[PBEsol] Sr₂GaIrAsO₃ (space group P4/nmm): bulk modulus = 103 GPa
[r²SCAN] Nb₃W(103) surface (space group P4/mmm): surface energy per unit area = 2.75 J m⁻²
[HSE06] orthorhombic MgSnN₂: calculated electronic band gap = 2.32 eV [experiment: MgSnN2 (alloy, Fm-3m): band gap 2.3 eV]
[r²SCAN] Fe₅CoB₂(120) surface (space group Pmn2₁): E_vac − E_F = 3.78 eV
[Boltzmann equation in the hybrid HSE06] ZnGeTeO₆ (space group P4₂nm), temperature: 300: κ_l,avg (HSE06, T = 300 K) = 15.5 W/m-K, smallest principal value of the HSE06 BTE lattice thermal conductivity tensor at room temperature = 15.33 W/m-K, max-to-min anisotropy ratio of the phonon thermal conductivity at room temperature from HSE06 BTE calculations = 1.04, phonon ⟨Γ/ω⟩ at room temperature (HSE06, BTE) = 1.20 %, proportion of lattice thermal conductivity due to interband phonon tunnelling at room temperature (Boltzmann transport, HSE06) = 3.10 %
[Boltzmann equation in r2SCAN, with Hg's mass set to 20] Cs₂₈HgZn₇P₁₄ (space group R-3), temperature: 300, mass of: Hg, mass: 20.0: four-phonon contribution to the total scattering rate of heat-carrying phonons at room temperature with one element's mass modified (BTE, r2SCAN) = 12.3 %, κ-weighted median phonon MFP at room temperature with mass substitution on one element (Boltzmann transport, r2SCAN meta-GGA) = 22.1 nm, lattice thermal conductivity along the a axis at room temperature from the Boltzmann transport equation in r2SCAN with the atomic mass of one element changed = 0.39 W/m-K, phonon thermal conductivity along the b axis at room temperature from r²SCAN Boltzmann transport calculations with the mass of one atomic species modified = 0.39 W/m-K, lattice thermal conductivity along the c axis at room temperature (BTE, r2SCAN, one element's mass modified) = 0.38 W/m-K
[r2SCAN+rVV10] MoO₂Cl₂ (space group Fmm2): modulus of rigidity (G) = 15 GPa, Young's modulus of elasticity = 38 GPa
[r²SCAN] raspite-type PbWO₄: heat of formation = -2.08 eV atom⁻¹ [experiment: PbWO4 (I41/a): formation enthalpy -1121 kJ/mol (298 K)]
[HSE06] BaNiO3 (space group P63cm), temperature: 300: largest principal value of the lattice thermal conductivity tensor at room temperature (HSE06, phonon BTE) = 39.14 W/m-K, average lattice thermal conductivity without isotope scattering at room temperature from the Boltzmann transport equation using HSE06 = 16.20 W/m-K, four-phonon scattering fraction for heat-carrying phonons at room temperature (BTE, HSE06) = 9.0 %, Λ at κ_cum/κ_L = 0.5 (HSE06 phonon BTE, 300 K) = 19.1 nm, aa component of the lattice thermal conductivity tensor at room temperature (phonon Boltzmann equation, DFT-HSE06) = 2.38 W/m-K, lattice contribution to the thermal conductivity along b at room temperature (Boltzmann transport, HSE06 hybrid functional) = 2.38 W/m-K
[PBEsol] ZnZr₄N₆ (space group C2/m): heat of formation = -1.44 eV atom⁻¹
[r2SCAN with the gap of HSE06, with independent particles] Pt3TiO8 (space group R-3m): k (film, λ = 193 nm) = 1.32, refractive index n of the film at 193 nm = 2.55
[r²SCAN] NiTh₂Te₆ (space group Pm): calculated electronic band gap = 0.00 eV